| Crystal | Symmetry | System | Functional | Remark | Result | expt. |
|---|---|---|---|---|---|---|
| Ruddlesden-Popper SnBa₂O₄ | - | - | optB88-vdW | - | cell volume per atom 16.7 Å³/atom | volume 16.17 Å³/atom (diffraction) |
| Mn3Pb | P63/mmc | - | AM05 | - | theoretical E_g 0.00 eV | - |
| ScK₃Cl₆ | R3̄, #148 | - | PET-OMat-S (machine-learned potential) | - | cell volume per atom 31.7 Å³/atom | - |
| CaGe2O5 | P-1 | -1% biaxial strain in the (100) plane | DFT (PBEsol) | - | minimum optical phonon frequency ω_min at the Γ point (imaginary modes negative) 103.0 1/cm | - |
| In5Ga2As7 | R3m | - | DFT (r2SCAN) | - | cell volume per atom 26.9 Å³/atom | - |
| Ga₂In₂P₃As | R3m, #160 | - | DFT (PBEsol) | - | enthalpy of formation -0.25 eV per atom | - |
| AgHg2AlSe3S | Cm | - | evGW@r²SCAN | - | theoretical minimum vertical band gap 0.993 eV | - |
| high-pressure clinoenstatite (MgSiO3) | C2/c | -0.75% biaxial strain in the (001) plane | MS1 | - | E(ε) − E(0) 0.928 meV atom⁻¹; ⟨σ_∥⟩ (tension positive) -1.609 GPa | - |
| Mn₃Nb₂Ta | P4/mmm, #123 | - | HSEsol | - | cell volume per atom 13.8 Å³/atom | - |
| PtCuScMg | P4mm, #99 | - | DFT (r2SCAN) | - | ρλ product along [001] 8.626 10⁻¹⁶ Ω m² | - |
| Nb₃B₄ | Immm, #71 | [010], [001] shear strain component = +3% | PET-OMat-S (machine-learned potential) | without LO-TO splitting | highest optical phonon frequency at Γ 736 1/cm | - |
| ZnCuRu | P4/nmm, #129 | - | DFT (r2SCAN) | - | cell volume per atom 12.9 Å³/atom | - |
| SnGaAl₃Sb₂Te | Cm, #8 | - | DFT (PBEsol) | - | electron band mass 0.14 m_0 | - |
| Al₂ZnW | I4̄m2, #119 | - | optPBE-vdW | - | density of states N(E) averaged over approximately E_F ± 0.2 eV 0.147 states/eV per atom | - |
| Ga3AlAsBi3 | Pmm2 | - | PET-OMat-S (machine-learned potential) | - | B_0 40 GPa | - |
| NbHfSi₂As₂ | P4mm, #99 | - | WC | - | enthalpy of formation -0.71 eV per atom | - |